Benchmark for C6H14CuN4O12 (P-1)

Volume. Calculations give 8.959 Å³/atom with rVV10, 8.735 Å³/atom with r2SCAN+D3(BJ) and 8.58 Å³/atom with r2SCAN+rVV10. Experiment gives 9.05 Å³/atom (148 K, diffraction).